Calculated properties

AlGa3S4Cl4 (Cm)
functional: PET-OMAD-S+D3(BJ) (machine-learned potential)
bulk modulus: 25 GPa

Ge7C (P-43m, No. 215)
functional: optB88-vdW
density of states within about 0.2 eV of the Fermi level: 0.096 states/eV per atom

ZnCdO4 (P21/c, No. 14)
functional: SevenNet-l3i5 (machine-learned potential)
shear modulus (Hill average): 41.01 GPa
Young's modulus (Hill average): 110.2 GPa
Poisson's ratio (Hill average): 0.344
longitudinal speed of sound in a polycrystal: 5.450 km/s
transverse speed of sound in a polycrystal: 2.661 km/s
elastic Debye temperature: 393.7 K

Mg4SSe2Te (C222), -0.8% uniaxial strain along [001]
functional: HSE12s
computed smallest direct gap: 3.272 eV

HgMoIr2 (P4/mmm, No. 123)
functional: WC+SOC
density of states within about 0.2 eV of the Fermi level: 0.568 states/eV per atom
mean Fermi velocity: 5.655 10⁵ m/s

Ba4GeTeIBr (Imma, No. 74), Imma configuration, 50% heteroatomic pairs
functional: HSE06
volume: 43 Å³ per atom

CF4 (C2/c, No. 15), at 2 GPa
functional: vdW-DF2
volume: 11 Å³ per atom
experiment: CF4 (C2/c) at ambient pressure: volume = 13.28 Å³/atom (diffraction)

Sc3Ir2Ag3 (P-62m)
functional: vdW-DF-cx
volume: 18 Å³ per atom